Computed values

monoclinic Ba2Fe2Rh2BiAs3 in C2 was studied in MS-B86bl, where its V/N equals 21.9 Å³/atom.
Within r2SCAN meta-GGA, trigonal MgCd2Zn5S8 in P3m1 is found to have a V/N of 21.3 Å³/atom.
Experimentally, MgH2 (P42/mnm) has a volume of 10.27 Å³/atom (diffraction). gamma-MgH2 in Pbcn (started as Pbcn) was studied in PET-OMAD-S (machine-learned potential), where its V/N equals 9.8 Å³/atom.
In the lab, LaCuO3 (P4/mmm) shows a volume of 11.59 Å³/atom (diffraction). Within r2SCAN meta-GGA, orthorhombic LaCuO3 in Ama2 is found to have a V/N of 13.9 Å³/atom.
Within DFT (PBEsol), CaCu5Si in P4/mmm is found to have a V/N of 14.6 Å³/atom.
Within vdW-DF, Pb2SnMgSe4 in Pm is found to have a V/N of 35.2 Å³/atom.
cubic WV2 in Fd-3m was studied in DFT-LDA, where its V/N equals 13.5 Å³/atom.
Within DFT-LDA, Sr3PdAs4 in Immm is found to have a V/N of 25.9 Å³/atom.
tetragonal CsBaBr3 in I4/mcm was studied in SevenNet-0+D3(BJ) (machine-learned potential), where its V/N equals 45.3 Å³/atom.
InGa6P5As2 in R3m (-2.25% uniaxial strain along [11-20]) was studied in HSE06 hybrid DFT, where its V/N equals 21.6 Å³/atom.
Within PET-OMAD-S (machine-learned potential), PdAg3 in Pm-3m is found to have a V/N of 16.0 Å³/atom.
Within BEEF-vdW, orthorhombic Sc2HfTe4 in Cmmm ((001) in-plane biaxial strain of +2%) is found to have a V/N of 29.3 Å³/atom.
Within PET-OMAD-S+D3(BJ) (machine-learned potential), 3R-molybdenum(IV) selenide ([11-20] axis strained uniaxially by -0.75%) is found to have a V/N of 18.5 Å³/atom.
Within HISS, tetragonal Cd5SSe4 in I-4 is found to have a V/N of 27.8 Å³/atom.
When HfO2 (P21/c) at ambient pressure is measured, the volume is 11.53 Å³/atom (diffraction). anatase hafnium dioxide (P = 3 GPa) was studied in PET-OMAD-S (machine-learned potential), where its V/N equals 13.6 Å³/atom.
Within PET-OMAD-S (machine-learned potential), tetragonal NbCu3 in P4/mmm is found to have a V/N of 13.0 Å³/atom.